DFT results

r2SCAN predicts that Ta2C [P63mc, no. 186] has a heat of formation of -0.67 eV/atom. In the lab, Ta2C (P-3m1) shows a formation enthalpy of -200 kJ/mol (give or take 0.033, derived from data at 1,740 to 1,900 K, at 298 K, from equilibrium pressures of CO).
r2SCAN predicts that Ba2Si [P-62m, no. 189] has a heat of formation of -0.41 eV/atom. Experimentally, Ba2Si (Pnma) has a formation enthalpy of -107 kJ/mol (powder, Knudsen effusion vapour pressures).